Computed values

compound  space group  case  theory  remark  result  expt.
GaO6Sc3  R-3  neutral O vacancy, 40-atom supercell  r²SCAN+rVV10  -  calculated largest gap near E_F 2.937 eV; calculated occupied-unoccupied gap 2.937 eV  -
Ba2I2O  Ibam  Se on the I site, with 25% selenium  HSE06@PBE  -  calculated largest gap near E_F 2.517 eV; calculated occupied-unoccupied gap 1.072 eV; net spin magnetic moment per cell 1 μB; largest atomic spin magnetic moment 0.303 μB  -
LiCl  Immm  neutral Cl vacancy, under +1.5% of biaxial strain in the (110) plane, 54-atom cell  HSE06@PBE  -  calculated largest gap near E_F 4.529 eV; calculated occupied-unoccupied gap 1.326 eV; net spin magnetic moment per cell 1 μB; largest atomic spin magnetic moment 0.014 μB  undoped LiCl (rock salt, Fm-3m): band gap 9.4 eV (mostly low-temperature values)
zinc-blende GaN  F-43m  Mg substituting for Ga, 1 in 16  r2SCAN meta-GGA  -  calculated largest gap near E_F 2.260 eV; calculated occupied-unoccupied gap 0.000 eV  undoped GaN (zincblende, F-43m): band gap 3.3 eV (0 K, direct)
BAl3P2As2  P3m1  -  HSE06@PBE  -  calculated largest gap near E_F 1.466 eV; calculated occupied-unoccupied gap 1.466 eV  -
ferroelectric orthorhombic O2Zr  -  neutral Zr vacancy, 24-atom supercell  DFT (PBEsol)  doubtful  calculated largest gap near E_F 3.314 eV  undoped O2Zr (P21/c): band gap 5.5 eV
AsClMg2  P3m1  -1.2% biaxial strain in the (0001) plane, indexed on the ordered cell  DFT (PBE)  -  calculated largest gap near E_F 1.209 eV; calculated occupied-unoccupied gap 1.209 eV  -
rhombohedral GeSe  R3m  neutral Se vacancy, 32-atom cell  DFT (PBEsol)  -  calculated largest gap near E_F 0.255 eV; calculated occupied-unoccupied gap 0.255 eV  undoped GeSe (Pnma): band gap 1.13 eV (single crystal, room-temperature absorption)